Computed values

[DFT (r2SCAN)] Ga2PSb (space group R3m), Cd substituting for Ga (next to 1 P and 3 Sb), 7.14% Cd: lattice constant a = 4.083 angstrom, cell length c = 20.47 angstrom, average bond length at the dopant site (4 nearest neighbors) = 2.647 angstrom, atomic volume change ΔΩ/Ω0 = 0.870 %
[DFT-LDA] indium(III) telluride (In2Te3) (space group R-3m, #166), nanosheet, 2 layers: density of states within about 0.2 eV of the Fermi energy = 0.367 states/eV per atom
[DFT (PBE)] HfNF (space group Pmn21, #31): lowest optical phonon frequency at Γ (imaginary shown as negative) = 94.41 1/cm
[non-SCC DFTB+LJ (tight binding)] C7Si (space group P3m1), (11-20) surface, 6.6 Å film: E_surf = 1.88 J/m^2
[DFT (PBEsol)] B12GeC2 (space group Cm, #8), substitutional silicon on the boron site (Si_B) (site 2 of 8), 1 in 24: lattice constant a = 9.096 angstrom, lattice constant b = 5.747 angstrom, cell length c = 5.656 angstrom, average bond length at the dopant site (6 nearest neighbors) = 2.119 angstrom, atomic volume change ΔΩ/Ω0 = 3.004 %
[DFT (r2SCAN)] Ni2CoSi6 (space group Immm, #71), substitutional iron on the cobalt site (Fe_Co), 1 in 4: substitution energy E_sub = 0.46 eV
[DFT (r2SCAN)] Pd (space group Fm-3m): atomic volume = 15.0 Å³/atom; vs measured: volume = 14.71 Å³/atom (diffraction)
[PBEsol+D3(BJ)] Ga2SeS (space group P-6m2, #187): theoretical energy gap = 0.94 eV
[HSE03] SnHfS2Se2 (space group P2/m, #10): theoretical energy gap = 0.00 eV
[DFT (PBEsol)] GeSi2C2Sn (space group P3m1, #156), substitutional arsenic on the tin site (As_Sn) (site 1 of 2), 12.5% As: density of states within about 0.4 eV of the Fermi energy = 0.158 states/eV per atom
[DFT-LDA] rock salt indium nitride (space group Fm-3m, #225), substitutional sulfur on the nitrogen site (S_N), 1 in 16: density of states within about 0.4 eV of the Fermi energy = 0.053 states/eV per atom
[DFT (PBEsol)] Ta2CAl (space group R-3m), (11-20) surface, 4.6 Å film: density of states within about 0.2 eV of the Fermi energy = 0.631 states/eV per atom
[PBE+D3(BJ)] HfTi4Se10 (space group P-3m1), neutral Ti vacancy (site 2 of 2), 45-atom cell: density of states within about 0.4 eV of the Fermi energy = 0.405 states/eV per atom
[DFT (PBE)] Cd3MgO4 (space group Cm, #8): lattice constant a = 12.95 angstrom, lattice constant b = 3.545 angstrom, cell length c = 6.182 angstrom, theoretical density = 5.651 g/cm3, mean nearest-neighbour (NN) spacing = 2.106 angstrom, ∠(a, c) of the conventional cell = 118.2 degrees
[DFT (PBEsol)] bismuth oxyselenide (Bi2O2Se) (space group I4/mmm, #139), (100) slab, 5.8 Å film: mean nearest-neighbour (NN) spacing = 2.390 angstrom, distance between the top and bottom atomic planes of the slab = 4.144 angstrom, closest atom–atom distance = 2.117 angstrom
[DFT (r2SCAN)] CuPt-ordered GaAlAs2(11-20) slab, 6.0 Å film: ionization potential (IP) = 5.44 eV